With HSE06+D3, we obtain for Hg<sub>3</sub>SiO<sub>2</sub>F<sub>6</sub> (P-3m1, no. 164) a theoretical minimum direct energy gap of 3.79 eV, a theoretical band gap including spin-orbit coupling of 3.66 eV, a theoretical density of 6.87 g/cm3 and a formation energy with respect to competing phases of -82 meV atom⁻¹.
Calculations on orthorhombic CrNdO<sub>3</sub> with DFT-HSE06 (remark: 4f levels left out) yield a theoretical minimum direct energy gap of 4.47 eV. When it is measured, the optical gap is 3.1 eV (at room temperature, from a Tauc plot of absorption, on a polycrystal).
With DFT-HSE06, we obtain for CdZnTe2 (I-42d) a theoretical minimum direct energy gap of 1.78 eV, a theoretical density of 5.62 g/cm3 and a formation energy with respect to competing phases of 5 meV atom⁻¹.
With DFT-HSE06, we obtain for γ-Ca<sub>2</sub>SiO<sub>4</sub> a theoretical minimum direct energy gap of 6.10 eV.
With DFT-HSE06, we obtain for MgCs<sub>4</sub>Cl<sub>6</sub> (R-3c, no. 167) a theoretical minimum direct energy gap of 5.95 eV.
With DFT-HSE06, we obtain for ZnLuCsSe<sub>3</sub> (Cmcm, no. 63) a theoretical minimum direct energy gap of 3.17 eV and a theoretical band gap including spin-orbit coupling of 2.96 eV.
With DFT-HSE06, we obtain for AlAgSiSe<sub>4</sub> (I-4, no. 82) a theoretical minimum direct energy gap of 3.28 eV.
Calculations on Zn<sub>2</sub>Si<sub>2</sub>As<sub>3</sub>P (C2, no. 5) with DFT-HSE06 yield a theoretical minimum direct energy gap of 1.80 eV, a theoretical band gap including spin-orbit coupling of 1.75 eV, a theoretical density of 4.38 g/cm3 and a formation energy with respect to competing phases of 4 meV atom⁻¹.
Calculations on cubic Lu<sub>2</sub>O<sub>3</sub> with DFT-HSE06 yield a theoretical minimum direct energy gap of 5.36 eV. Measurements on it find a band gap of 5.5 eV (optical edge).
With DFT-HSE06, we obtain for ε-Bi<sub>2</sub>O<sub>3</sub> (Pccn, no. 56) a theoretical minimum direct energy gap of 3.27 eV. In experiments on Bi2O3 (β, tetragonal, P-421c), the band gap is 2.58 eV.
With DFT-HSE06, we obtain for CsBiO2 (C2/c) a theoretical minimum direct energy gap of 3.40 eV.
Calculations on ZnGa2O4 (Imma) with DFT-HSE06 yield a theoretical minimum direct energy gap of 3.38 eV, a theoretical density of 6.21 g/cm3 and a formation energy with respect to competing phases of 62 meV atom⁻¹. Experimentally, ZnGa2O4 (spinel, Fd-3m) has a density of 6.17 g/cm³ (single crystal).
With DFT-HSE06, we obtain for PbSb2O6-type SrSb<sub>2</sub>O<sub>6</sub> a theoretical minimum direct energy gap of 5.13 eV, a theoretical density of 5.43 g/cm3 and a formation energy with respect to competing phases of -127 meV atom⁻¹.
With DFT-HSE06, we obtain for C-type Dy<sub>2</sub>O<sub>3</sub> (remark: 4f levels left out) a theoretical minimum direct energy gap of 5.50 eV and a theoretical band gap including spin-orbit coupling of 5.46 eV. In the lab, it shows a band gap of 4.9 eV (optical edge).
With r2SCANh, we obtain for Mg<sub>2</sub>CaN<sub>2</sub> (P-3m1, no. 164) a theoretical minimum direct energy gap of 3.42 eV, a theoretical density of 2.98 g/cm3 and a formation energy with respect to competing phases of -51 meV atom⁻¹. Experiment gives it a band gap of 3.2 eV (trigonal P-3m1, powder, 300 K, diffuse reflectance).
Calculations on stannite Cu2CdSnS4 (I-42m) with DFT-HSE06 yield a theoretical minimum direct energy gap of 1.07 eV and a theoretical band gap including spin-orbit coupling of 1.06 eV. When Cu2CdSnS4 (I-42m) is measured, the band gap is 1.39 eV (tetragonal) and the band gap is 1.24 eV (stannite, 300 K, direct, average or recommended value).
With DFT-HSE06, we obtain for MgAg<sub>2</sub>SiTe<sub>4</sub> (I-42m, no. 121) a theoretical minimum direct energy gap of 1.39 eV and a theoretical band gap including spin-orbit coupling of 1.17 eV.
Calculations on Zn<sub>2</sub>P<sub>2</sub>Se<sub>6</sub> (C2/m, no. 12) with DFT-HSE06 yield a theoretical minimum direct energy gap of 2.55 eV.
Calculations on SrAl4O7 (C2/c) with DFT-HSE06 yield a theoretical minimum direct energy gap of 5.55 eV and a theoretical band gap including spin-orbit coupling of 5.55 eV. In experiments on SrAl4O7 (C2/c), the optical gap is 5.11 eV (powder, doped with 15% Dy3+, combustion synthesis, UV absorption).
With DFT-HSE06, we obtain for Bi2GeTe4 (R-3m) a theoretical minimum direct energy gap of 1.03 eV and a theoretical band gap including spin-orbit coupling of 0.00 eV. Experimentally, Bi2GeTe4 (R-3m) has a band gap of 0.2 eV (0 K) and a band gap of 0.18 eV.
With DFT-HSE06, we obtain for Cd<sub>2</sub>Li<sub>2</sub>O<sub>3</sub> (C2/m, no. 12) a theoretical minimum direct energy gap of 1.82 eV and a theoretical band gap including spin-orbit coupling of 1.64 eV.
With DFT-HSE06, we obtain for Na2MgBr2Cl2 (Pbam) a theoretical minimum direct energy gap of 5.39 eV.
Calculations on RbCO2N5 (Cc) with DFT-HSE06 yield a theoretical minimum direct energy gap of 4.27 eV and a theoretical band gap including spin-orbit coupling of 4.27 eV.
With DFT-HSE06, we obtain for BiNaO<sub>2</sub> (C2/c, no. 15) a theoretical minimum direct energy gap of 1.88 eV.